* CaAl₂SiN₄ [P2₁, #4]: r2SCAN V/N 11 Å³ per atom
* Ni9Be2Ge2As2 [Fmm2]: r2SCAN V/N 11 Å³ per atom
* HgZn₂Se₃ [Cc, #9]: r2SCAN+rVV10 V/N 24 Å³ per atom
* WTeO₆ [Imma, #74]: r2SCAN+U V/N 16 Å³ per atom
* C14 HfAl₂: r2SCAN V/N 17 Å³ per atom
* CaLaCe₂Al₃SiO₁₂ [C2/c, #15]: r2SCAN+U V/N 10 Å³ per atom
* CdTiO₃ [P6₃/mmc, #194]: HSEsol V/N 12 Å³ per atom; vs experiment: CdTiO3 (Pna21): volume = 11.03 Å³/atom (diffraction)
* Ta₃Cr₂Si₃B [P6₃/mcm, #193]: r2SCAN V/N 13 Å³ per atom